DFT results

crystal & space group & method & volume per atom [Å3/atom] & observed \\
\hline
ZnHSe & C2/m & r²SCAN+rVV10 & 20.3 & - \\
FeMg14CaO16 & P4/mmm & r²SCAN+U & 9.7 & - \\
AlRu2LaC & Cmcm & DFT-r2SCAN & 16.8 & - \\
VZnSn4 & P4/mcc & DFT-r2SCAN & 21.8 & - \\
Ni9LaSr2 & R-3m & DFT-r2SCAN & 15.3 & - \\
Al2Ga9Mg & P6/mmm & DFT-r2SCAN & 17.9 & - \\
Zr3Hf4ScN8 & R-3m & DFT-r2SCAN & 11.7 & - \\
NpSi2 & I4_1/amd & DFT-r2SCAN & 19.0 & - \\
Rh3CaGe7 & R-3c & DFT-r2SCAN & 16.8 & - \\
Pa2Se2S & R-3m & r²SCAN+rVV10 & 25.6 & - \\
MnGaAl & Amm2 & DFT-r2SCAN & 16.3 & - \\
BaY2Ag3 & P4/mmm & DFT-r2SCAN & 26.6 & - \\
Ag5Pd6Nb & Cmmm & DFT-r2SCAN & 16.0 & - \\
LuK3Si3O9 & Pmn2_1 & DFT-r2SCAN & 15.9 & volume 16.55 Å³/atom (diffraction) \\
Gd4C2Br3 & Pnma & DFT-r2SCAN & 23.3 & volume 22.88 Å³/atom (diffraction) \\
Cs2Pd3Po4 & Fmmm & r²SCAN+rVV10 & 34.3 & - \\
Au2Cu4Y3 & C2/m & DFT-r2SCAN & 19.4 & - \\
KYCu2P2 & P-3m1 & DFT-r2SCAN & 20.1 & - \\
RhNiCaAs2 & P4/nmm & DFT-r2SCAN & 16.8 & - \\
Pd4Zr2HfSb4 & Pm & DFT-r2SCAN & 20.9 & - \\
Mg23La6Si & Fm-3m & DFT-r2SCAN & 26.3 & - \\
Cu2CrTe4 & I-42m & r²SCAN+rVV10 & 26.3 & - \\
Zr8O3N2 & C2/m & DFT-r2SCAN & 14.8 & - \\
Na3Ba2NpO6 & C2/m & DFT-r2SCAN & 17.1 & - \\